When L12 InLa3 (Pm-3m) is calculated with r2SCAN meta-GGA, the volume is 32.8 Å^3/atom. Measurements on it find a volume of 32.88 Å³/atom (diffraction). When GeSi2O6 (P42/mnm) is calculated with r2SCAN meta-GGA, the volume is 8.3 Å^3/atom. When Y2TeI (R-3m) is calculated with r2SCAN+rVV10, the volume is 30.3 Å^3/atom. When Ta2CsO5F (I-4m2) is calculated with r2SCAN+rVV10, the volume is 16.1 Å^3/atom. We ran r2SCAN meta-GGA on HfMgCu2Se4 (Pm) and found that its volume is 20.9 Å^3/atom. When ZnBeCu2 (P4/mmm) is calculated with r2SCAN meta-GGA, the volume is 11.0 Å^3/atom. When KNN (KNaNb2O6) (Pmc21) is calculated with r2SCAN meta-GGA, the volume is 12.7 Å^3/atom. When PbGe3Te4 (R3m) is calculated with r2SCAN meta-GGA, the volume is 31.1 Å^3/atom. When TiLiSiAs (P4/nmm) is calculated with r2SCAN meta-GGA, the volume is 15.0 Å^3/atom. When CuBaP (P63/mmc) is calculated with r2SCAN+rVV10, the volume is 22.9 Å^3/atom. We ran GGA-PBE on CrB-type calcium monosilicide and found that its volume is 23.8 Å^3/atom. As measured, it has a volume of 24.22 Å³/atom (diffraction). We ran GGA-PBEsol on Tl3Sr (Fm-3m) and found that its volume is 29.4 Å^3/atom. When Ca2CN2F2 (P21/m) is calculated with PBE0, the volume is 14.4 Å^3/atom. We ran r2SCAN+rVV10 on NbSiAs (P4/nmm) and found that its volume is 16.1 Å^3/atom. Measurements on it find a volume of 16.04 Å³/atom (diffraction). We ran r2SCAN meta-GGA on Tl3SbO3 (P63) and found that its volume is 25.7 Å^3/atom. When iodine monochloride (ICl) (Cmcm) is calculated with rev-vdW-DF2, the volume is 33.8 Å^3/atom. In experiments on ICl (P21/c), the volume is 35.72 Å³/atom (diffraction). When CdTl2In (Fm-3m) is calculated with r2SCAN meta-GGA, the volume is 27.5 Å^3/atom. When ScCa2AsS2 (I4/mmm) is calculated with HSE06 hybrid DFT, the volume is 22.1 Å^3/atom. We ran r2SCAN meta-GGA on Al8SrBa (P4/mmm) and found that its volume is 22.9 Å^3/atom. When PdIBr (P21/c) is calculated with r2SCAN+rVV10, the volume is 28.8 Å^3/atom. We ran r2SCAN meta-GGA on Cu3HoCl6 (Pmn21) (no spin) and found that its volume is 23.3 Å^3/atom. We ran r2SCAN meta-GGA on PdCaGe3 (I4mm) and found that its volume is 19.8 Å^3/atom. When LiZn4P3 (R-3m) is calculated with r2SCAN meta-GGA, the volume is 17.4 Å^3/atom. When rhombohedral potassium iodate is calculated with r2SCAN meta-GGA, the volume is 17.9 Å^3/atom. Experimentally, KIO3 (P1) has a volume of 17.78 Å³/atom (diffraction). When Sn3InBa (I4mm) is calculated with r2SCAN meta-GGA, the volume is 32.0 Å^3/atom. We ran r2SCAN meta-GGA on Cs2BiReO6 (P3m1) and found that its volume is 25.5 Å^3/atom. We ran rev-vdW-DF2 on Ge2TeSe (Cm) and found that its volume is 25.3 Å^3/atom. We ran rev-vdW-DF2 on Hf2B2Bi (P-6m2) and found that its volume is 15.2 Å^3/atom. We ran r2SCAN meta-GGA on CrB-type zirconium monosilicide and found that its volume is 17.6 Å^3/atom. In experiments on ZrSi (Cmcm), the volume is 17.49 Å³/atom (diffraction). When ZnCdLi (Pnma) is calculated with r2SCAN meta-GGA, the volume is 16.8 Å^3/atom. We ran r2SCAN meta-GGA on KPt2Si2 (P4/nmm) and found that its volume is 18.4 Å^3/atom. When TiCu2K2S4 (P42/mcm) is calculated with r2SCAN meta-GGA, the volume is 21.9 Å^3/atom.